According to LDA, PdNiGeSi (Pmc2₁) (uniaxial [100] strain of +1.2%) has a cell volume per atom of 13.6 Å³ per atom. At the SevenNet-0 (machine-learned potential) level, LuRu3C (Pm-3m) (+1.2% biaxial strain in the (110) plane) shows a cell volume per atom of 14.3 Å³ per atom. According to SCAN, tetragonal PbTiO₃ (P4mm) (under biaxial strain of +1.5% in the (001) plane) has a cell volume per atom of 12.6 Å³ per atom. When unstrained PbTiO3 (P4mm) is measured, the volume is 12.67 Å³/atom (158 K, diffraction). According to PET-MAD-S 1.6 (machine-learned potential), HfMoO5 (Cm) (Cm order with 71% unlike pairs) has a cell volume per atom of 14.4 Å³ per atom. At the GFN1-xTB (tight binding) level, GeSi7 (R3) (-0.5% biaxial strain in the (0001) plane) shows a cell volume per atom of 20.4 Å³ per atom. At the PET-OMat-S (machine-learned potential) level, PtNi₃Ge₂Si₂ (Pm) (uniaxial [001] strain of -4.5%) shows a cell volume per atom of 13.6 Å³ per atom. According to LDA, rocksalt BaTe (Fm3̄m) has a cell volume per atom of 40.6 Å³ per atom. Experimentally, it has a volume of 42.62 Å³/atom (diffraction). According to PBE, C15 MgCu₂ (under 5 GPa) has a cell volume per atom of 14.0 Å³ per atom. In experiments on MgCu2 (Fd-3m) at ambient pressure, the volume is 14.42 Å³/atom (diffraction). According to PBEsol, GaAl₄P₅ (Cm) (under biaxial strain of -2% in the (001) plane) has a cell volume per atom of 19.9 Å³ per atom. According to LDA, MgSiO₃ (C2/m) (under biaxial strain of +3% in the (100) plane) has a cell volume per atom of 10.0 Å³ per atom. Experiment gives unstrained MgSiO3 (Pbca) a volume of 10.41 Å³/atom (diffraction). According to PBE, Hf₂ZrNbO₈ (Pmm2) (under biaxial strain of +1% in the (001) plane) has a cell volume per atom of 11.4 Å³ per atom. At the PET-OMAD-S (machine-learned potential) level, Sn₂GeSi (Pmm2) (under biaxial strain of +0.75% in the (100) plane) shows a cell volume per atom of 27.8 Å³ per atom. At the LDA level, Sb₂Se₂Te (R3̄m) shows a cell volume per atom of 27.0 Å³ per atom. Experiment gives Sb2Se2Te (R3m) a volume of 28.79 Å³/atom (diffraction). At the PBEsol level, fct FePt (under biaxial strain of +1% in the (001) plane) shows a cell volume per atom of 13.5 Å³ per atom. As measured, unstrained FePt (P4/mmm) has a volume of 13.80 Å³/atom (diffraction). At the LDA level, Sc₂Ge₂Te₅ (P3̄m1) (under biaxial strain of +1.2% in the (0001) plane) shows a cell volume per atom of 27.5 Å³ per atom. At the PBEsol level, Sc₂Ta₂Al₃ (P6/mmm) (under biaxial strain of +1% in the (0001) plane) shows a cell volume per atom of 18.1 Å³ per atom. According to LDA, MnPtGa (P6₃/mmc) (under biaxial strain of -1.6% in the (0001) plane) has a cell volume per atom of 13.5 Å³ per atom. Experimentally, unstrained MnPtGa (P63/mmc) has a volume of 15.08 Å³/atom (diffraction). At the r2SCAN level, KNaNiF₄ (Fmm2) (under biaxial strain of -2% in the (110) plane) shows a cell volume per atom of 13.5 Å³ per atom. At the CHGNet 0.3.0 (machine-learned potential) level, In (Cmme) (under 1 GPa) (remark: doubtful) shows a cell volume per atom of 26.9 Å³ per atom. Measurements on In (I4/mmm) at ambient pressure find a volume of 26.02 Å³/atom (diffraction). According to PBEsol, Ag5AsBr2 (R-3m) has a cell volume per atom of 22.2 Å³ per atom. According to r2SCAN, AuSn₈Sb (C222) has a cell volume per atom of 27.6 Å³ per atom. According to r2SCAN, Pd has a cell volume per atom of 15.0 Å³ per atom. In experiments on it, the volume is 14.71 Å³/atom (diffraction). According to MACE-MPA-0 (machine-learned potential), PdNiBi₂ (P3̄m1) has a cell volume per atom of 21.4 Å³ per atom. According to PET-OMat-S (machine-learned potential), Y2Sc2InN5 (R3m) (-4.5% biaxial strain in the (11-20) plane) has a cell volume per atom of 12.3 Å³ per atom.